First-principles data

Pd3YB2 (space group P6/mmm, no. 191)
functional: r2SCAN
energy of formation: -0.40 eV per atom

AlBe2CuS4 (space group Pc, no. 7)
functional: PBE
energy of formation: -0.92 eV per atom

hexagonal-phase YNaF4 (space group P-6, no. 174)
functional: r2SCAN
energy of formation: -4.00 eV per atom
experiment: YNaF4 (alloy, P-6): formation enthalpy -2311 kJ/mol, or -3.992 eV/atom (298 K, oxide melt solution calorimetry)

Nb4Ba3O13 (space group I4/mmm, no. 139)
functional: r2SCAN
energy of formation: -3.05 eV per atom

YPS (space group Pnma, no. 62)
functional: r²SCAN+rVV10
energy of formation: -1.84 eV per atom

ThMn7O12 (space group Im-3, no. 204)
functional: r2SCAN
energy of formation: -2.35 eV per atom

SnPbAsS (space group P4/nmm, no. 129)
functional: r2SCAN
energy of formation: -0.31 eV per atom

zincblende CdTe
functional: r²SCAN+D3
energy of formation: -0.53 eV per atom
experiment: formation enthalpy -100 kJ/mol (zincblende)

MoCs2F6 (space group I4/mmm, no. 139)
functional: r²SCAN+U
energy of formation: -3.00 eV per atom

GaLa2I2 (space group P-3m1, no. 164)
functional: vdW-DF-cx
energy of formation: -1.05 eV per atom

defect chalcopyrite Al2CdSe4 (space group I-4, no. 82)
functional: HSEsol
energy of formation: -0.95 eV per atom

Li4TiS4 (space group I-4)
functional: r2SCAN
energy of formation: -1.49 eV per atom

PbPdNa2 (space group F-43m, no. 216)
functional: PBE
energy of formation: -0.17 eV per atom

Sc2IrGa8 (space group P4/mmm), no spin
functional: r2SCAN
energy of formation: -0.54 eV per atom

CdSmRbTe3 (space group Cmcm, no. 63)
functional: PBE
energy of formation: -1.09 eV per atom

scheelite-type VLuO4
functional: PBE
energy of formation: -2.94 eV per atom